When the Fe2Ni (10-10) surface (space group #164) (3.5-Å-thick slab) is calculated with PBEsol, the density of states N(E) averaged over approximately EF ± 0.2 eV is 1.238 states/eV per atom, the DOS spin polarization near EF is -72.36 % and the maximum spin magnetic moment on a single atom is 2.871 μ_B.
We ran PBEsol on the FeCoAs2 (010) surface (space group #31) (15.6-Å-thick slab) (remark: doubtful) and found that its density of states N(E) averaged over approximately EF ± 0.2 eV is 0.785 states/eV per atom.
When orthorhombic nickel germanide is calculated with LDA, the density of states N(E) averaged over approximately EF ± 0.2 eV is 0.273 states/eV per atom.
When the (11-20) surface of PbGeSi4 (space group P3m1) (4.1 Å film) is calculated with r2SCAN, the density of states N(E) averaged over approximately EF ± 0.2 eV is 0.514 states/eV per atom.
We ran MS2 on FeB-type HfSi (space group Pnma) and found that its density of states N(E) averaged over approximately EF ± 0.2 eV is 0.210 states/eV per atom.
When monoclinic CoGe (space group C2/m) is calculated with PBEsol, the density of states N(E) averaged over approximately EF ± 0.2 eV is 0.591 states/eV per atom.
When CdI2-type iron(II) bromide (space group #164) is calculated with LDA, the density of states N(E) averaged over approximately EF ± 0.2 eV is 1.274 states/eV per atom, the Fermi-surface average of vF is 0.808 10⁵ m/s, the DOS spin polarization near EF is -100 % and the maximum spin magnetic moment on a single atom is 3.327 μ_B. In the lab, it shows an ordered moment of 3.9 μB (for Fe).
We ran rev-vdW-DF2 on the PdPtGeSi (100) surface (space group #31) (5.4-Å-thick slab) and found that its density of states N(E) averaged over approximately EF ± 0.2 eV is 0.455 states/eV per atom.
When a (110) film of Ta (about 14 Å thick) is calculated with PBE, the density of states N(E) averaged over approximately EF ± 0.2 eV is 1.241 states/eV per atom.
We ran LDA on a (10-10) slab of Ni3C (nickel carbide) (space group #167) (6.5-Å-thick slab) (remark: doubtful) and found that its density of states N(E) averaged over approximately EF ± 0.2 eV is 0.581 states/eV per atom.
We ran optB86b-vdW on the Ta3Ge4Si2 (001) surface (space group #5) (20.0-Å-thick slab) and found that its density of states N(E) averaged over approximately EF ± 0.2 eV is 0.547 states/eV per atom.
We ran rSCAN on the CuAu-type LiBi (110) surface (11.8-Å-thick slab) (remark: doubtful) and found that its density of states N(E) averaged over approximately EF ± 0.2 eV is 0.308 states/eV per atom.
We ran PBE on the Al3Ag (111) surface (space group #221) (9.3-Å-thick slab) and found that its density of states N(E) averaged over approximately EF ± 0.2 eV is 0.361 states/eV per atom.
We ran PBE on the RuCoCuAl3 (010) surface (space group #38) (4.1-Å-thick slab) and found that its density of states N(E) averaged over approximately EF ± 0.2 eV is 0.825 states/eV per atom and its DOS spin polarization near EF is -8.84 %.
When the (100) surface of Pt2Si (space group I4/mmm) (9.8 Å film) is calculated with r2SCAN (remark: doubtful), the density of states N(E) averaged over approximately EF ± 0.2 eV is 0.408 states/eV per atom.
We ran LDA on a 2D sheet of 1T-chromium ditelluride (4-layer) and found that its density of states N(E) averaged over approximately EF ± 0.2 eV is 0.587 states/eV per atom, its DOS spin polarization near EF is 56.36 % and its maximum spin magnetic moment on a single atom is 2.476 μ_B.
When the Heusler TiCo2Sn (110) surface (space group #225) (8.5-Å-thick slab) is calculated with PBEsol, the density of states N(E) averaged over approximately EF ± 0.2 eV is 0.789 states/eV per atom, the DOS spin polarization near EF is 4.38 % and the maximum spin magnetic moment on a single atom is 0.655 μ_B.
When the (110) surface of L10 NiFe (space group P4/mmm) (8.7 Å film) is calculated with PBEsol, the density of states N(E) averaged over approximately EF ± 0.2 eV is 0.916 states/eV per atom and the maximum spin magnetic moment on a single atom is 2.914 μ_B.
We ran r2SCAN on the (11-20) surface of L11 CuNi (space group R-3m) (5.0 Å film) (remark: doubtful) and found that its density of states N(E) averaged over approximately EF ± 0.2 eV is 1.282 states/eV per atom.
We ran LDA on the (11-20) surface of Ge5C (space group P3m1) (5.7 Å film) and found that its density of states N(E) averaged over approximately EF ± 0.2 eV is 0.374 states/eV per atom.
We ran PBEsol on the Fe2PtPd (110) surface (space group #47) (6.5-Å-thick slab) and found that its density of states N(E) averaged over approximately EF ± 0.2 eV is 0.857 states/eV per atom, its DOS spin polarization near EF is -66.92 % and its maximum spin magnetic moment on a single atom is 3.064 μ_B.
When the gamma′-trinickel aluminide (111) surface (4.1-Å-thick slab) is calculated with r2SCAN, the density of states N(E) averaged over approximately EF ± 0.2 eV is 0.696 states/eV per atom, the DOS spin polarization near EF is -56.75 % and the maximum spin magnetic moment on a single atom is 0.484 μ_B.
When PdAu (space group #166) is calculated with PBEsol, the density of states N(E) averaged over approximately EF ± 0.2 eV is 0.646 states/eV per atom and the Fermi-surface average of vF is 5.191 10⁵ m/s.
When a thin film exposing the (110) face of CuZn (ca. 8 Å thick, outermost copper exchanged for silver) is calculated with LDA, the density of states N(E) averaged over approximately EF ± 0.2 eV is 0.371 states/eV per atom.